Computed values

Ca₂O₆TiZr (P4/mmm, #123) (at 4 GPa) was studied in PBEsol (remark: doubtful), where its directional harmonic mean hole mass ⟨1/m_h*⟩⁻¹ equals 1.262 m₀.
Within revTPSS, lead(II) titanate (Pm3̄m, #221) (on the lattice of PbSnO3) (remark: doubtful) is found to have a directional harmonic mean hole mass ⟨1/m_h*⟩⁻¹ of 0.488 m₀.
Zn8S5Se3 (P3m1) (+1% uniaxial strain along [1-100]) was studied in PBEsol, where its directional harmonic mean hole mass ⟨1/m_h*⟩⁻¹ equals 0.394 m₀, its strain energy equals 0.482 meV per atom and its uniaxial stress (+ tensile, − compressive) equals 0.873 GPa.
Within LDA, a 2D sheet of Hf₂S₆Zr is found to have a directional harmonic mean hole mass ⟨1/m_h*⟩⁻¹ of 0.232 m₀.
GeHfNi (F4̄3m, #216) was studied in PBE, where its directional harmonic mean hole mass ⟨1/m_h*⟩⁻¹ equals 0.514 m₀, its polycrystalline shear modulus in the Voigt-Reuss-Hill approximation equals 81.61 GPa, its isotropic Young's modulus in the Voigt–Reuss–Hill (VRH) scheme equals 205.7 GPa, its elastic tensor component C11 equals 244.8 GPa and its elastic tensor component C12 equals 91.80 GPa.
Within GFN1-xTB (tight binding), SnSi7C8 (P3m1) is found to have a directional harmonic mean hole mass ⟨1/m_h*⟩⁻¹ of 1.240 m₀, a polycrystalline shear modulus in the Voigt-Reuss-Hill approximation of 125.9 GPa, an isotropic Young's modulus in the Voigt–Reuss–Hill (VRH) scheme of 312.6 GPa, an elastic tensor component C11 of 397.0 GPa and an elastic tensor component C12 of 126.9 GPa.
BaCClNTe (P2₁/m, #11) was studied in PBEsol (remark: doubtful), where its directional harmonic mean hole mass ⟨1/m_h*⟩⁻¹ equals 1.608 m₀.
TiSi3C4 (P3m1) was studied in GFN1-xTB (tight binding), where its directional harmonic mean hole mass ⟨1/m_h*⟩⁻¹ equals 1.461 m₀.
AsO₄P (Pnma, #62) (-3% biaxial strain in the (100) plane) was studied in rev-vdW-DF2 (remark: doubtful), where its directional harmonic mean hole mass ⟨1/m_h*⟩⁻¹ equals 3.125 m₀.
GaAlN2 (P3m1) (+2% biaxial strain in the (0001) plane, other dimensions held) was studied in PBE, where its directional harmonic mean hole mass ⟨1/m_h*⟩⁻¹ equals 0.699 m₀, its strain energy equals 12.22 meV per atom and its average of the two in-plane principal stresses (tension taken as positive) equals 8.537 GPa.
Within PBE, AlGaO₃ (R3c, #161) is found to have a directional harmonic mean hole mass ⟨1/m_h*⟩⁻¹ of 1.553 m₀.
lithium indate (P4/nmm, #129) was studied in LDA (remark: doubtful), where its directional harmonic mean hole mass ⟨1/m_h*⟩⁻¹ equals 2.616 m₀.
2H-WS2 (P63/mmc) was studied in r2SCAN+rVV10, where its directional harmonic mean hole mass ⟨1/m_h*⟩⁻¹ equals 0.656 m₀. Experiment gives WS2 (single layer, P63/mmc) a hole mass of 0.39 m_e (monolayer, film, 300 K, parabolic fit of ARPES bands).
Within PBE, ferroelectric lithium metaniobate (R3c, #161) (+6.75% shear strain between [1-100] and [0001]) (remark: doubtful) is found to have a directional harmonic mean hole mass ⟨1/m_h*⟩⁻¹ of 3.329 m₀.
Within PBEsol, BAlAsBi (R3m) (remark: doubtful: the gap is so narrow that the bands may be inverted) is found to have a directional harmonic mean hole mass ⟨1/m_h*⟩⁻¹ of 0.066 m₀.
Within PBE, AlBiO₃ (R3m, #160) (at 5 GPa) is found to have a directional harmonic mean hole mass ⟨1/m_h*⟩⁻¹ of 1.422 m₀.
HfO₆Sr₂Ti (I4/m, #87) (+2% uniaxial strain along [110], other dimensions held) was studied in PBE (remark: doubtful), where its directional harmonic mean hole mass ⟨1/m_h*⟩⁻¹ equals 1.883 m₀.
Ba₂O₆SnTi (Amm2, #38) was studied in r²SCAN (remark: doubtful), where its directional harmonic mean hole mass ⟨1/m_h*⟩⁻¹ equals 1.170 m₀.
HfS₈Zr₃ (P4̄m2, #115) was studied in PBEsol (remark: doubtful), where its directional harmonic mean hole mass ⟨1/m_h*⟩⁻¹ equals 0.345 m₀.
W2SSe3 (C2/m) (+1.5% shear strain between [010] and [100]) was studied in r2SCAN+D3(BJ), where its directional harmonic mean hole mass ⟨1/m_h*⟩⁻¹ equals 0.797 m₀, its strain energy equals 0.263 meV per atom and its σ_shear equals 0.288 GPa.
Within PBE, Ge₂HfO₆Zr (P4/mmm, #123) (remark: doubtful) is found to have a directional harmonic mean hole mass ⟨1/m_h*⟩⁻¹ of 1.695 m₀.
Within GLLB-SC, AlBN₂ (P3m1, #156) (+1% biaxial strain in the (0001) plane) is found to have a directional harmonic mean hole mass ⟨1/m_h*⟩⁻¹ of 0.807 m₀.
A 2D sheet of In₂SeTe was studied in LDA, where its directional harmonic mean hole mass ⟨1/m_h*⟩⁻¹ equals 0.218 m₀.
Ba₂O₆SnZr (P4/mmm, #123) (+1% uniaxial strain along [100]) was studied in rSCAN, where its directional harmonic mean hole mass ⟨1/m_h*⟩⁻¹ equals 1.385 m₀, its strain energy equals 1.059 meV per atom and its uniaxial stress (+ tensile, − compressive) equals 2.587 GPa.